Calculations on monoclinic Al₃Ga₂InN₆ (Cm, #8) with DFT-LDA (remark: doubtful: it includes the strain energy of another functional's geometry) yield an enthalpy of formation of -1.1 eV per atom. With GGA-PBEsol, we obtain for orthorhombic SnInBr₃ (Pnma, #62) an enthalpy of formation of -0.8 eV per atom. Calculations on trigonal PtCs₂C₂ (P3̄m1, #164) with r²SCAN yield an enthalpy of formation of -0.2 eV per atom. In the lab, CrN (Fm-3m) shows a formation enthalpy of -117 kJ/mol (298 K, Kubaschewski thermochemical tables). With GGA-PBEsol, we obtain for hexagonal chromium nitride (CrN) (P6₃/mmc, #194) an enthalpy of formation of -0.7 eV per atom.